Calculated properties

## ScNi2 in Fd-3m, No. 227
HSE06+D3 results
formation energy from the elements: -0.49 eV per atom
experiment: formation enthalpy -129 kJ/mol (powder, direct synthesis calorimetry)

## sphene (CaTiSiO5) in C2/c, No. 15
B3LYP results
formation energy from the elements: -3.33 eV per atom
experiment: CaTiSiO5 (P21/c): formation enthalpy -2603.3 kJ/mol (298 K)

## Ag8GeS6 in Pna21
BLYP results
remark: it relaxed far from the starting structure
formation energy from the elements: -0.17 eV per atom
experiment: formation enthalpy -288 kJ/mol (at 298 K, by electromotive force measurements)

## Cu3N in Pm-3m, No. 221
revPBE results
formation energy from the elements: 0.34 eV per atom
experiment: formation enthalpy 74.4 kJ/mol, or 0.193 eV/atom (D0_9, 298.15 K)

## Zr2Co in I4/mcm, No. 140
MACE-MPA-0 (a learned potential that was trained on PBE), at its own relaxed structure and not DFT's results
formation energy from the elements: -0.26 eV per atom
experiment: formation enthalpy -79.19 kJ/mol (298 K, direct synthesis calorimetry)

## cubic CsPbCl3
revPBE results
formation energy from the elements: -1.52 eV per atom

## CsBi4Te6 in C2/m
BLYP results
remark: it relaxed far from the starting structure
formation energy from the elements: -0.37 eV per atom

## Ca2InNbO6 in P21/c, No. 14
r²SCAN results
formation energy from the elements: -2.90 eV per atom